Formula  Space group  Case  Method  Remark  top zone-centre optical mode [cm-1]  measured
InGaSe2  P3m1  at 1 GPa  HSE06+D3  without LO-TO splitting  277  -
Tl2ThSnS4  P2/m  -  r2SCAN  without LO-TO splitting  287  -
Pt-Cu compound Pt7Cu  No. 225  -  PET-OMat-S (machine-learned potential)  without LO-TO splitting  197  -
Zr2Ir3Al2  R-3m  -  PET-OMat-S (machine-learned potential)  without LO-TO splitting  342  -
wurtzite SiC  -  -0.75% isotropic strain within the (11-20) plane  PBEsol  without LO-TO splitting  842  unstrained SiC (3-layer polytype, F-43m): highest zone-centre phonon 795 cm⁻¹ (Raman)
Mo-Pt compound MoPt2  No. 71  -  PET-OMAD-S (machine-learned potential)  without LO-TO splitting  187  -
Zr-W-Mo compound Zr2WMo3  No. 166  -  HSE06  without LO-TO splitting  317  -
La-Zn-In compound LaZn3In  No. 107  -  PBEsol  without LO-TO splitting  195  -
MoSi5Sn6  No. 156  -  MACE-MPA-0 (machine-learned potential)  without LO-TO splitting  313  -
Zn5STe4  No. 82  -  HSE06  without LO-TO splitting  277  -
AgCu2PSe4  I-42m  -  vdW-DF-cx  without LO-TO splitting  347  -
CdSe (cadmium selenide)  No. 160  constrained to the CdS lattice  PBEsol  without LO-TO splitting  233  -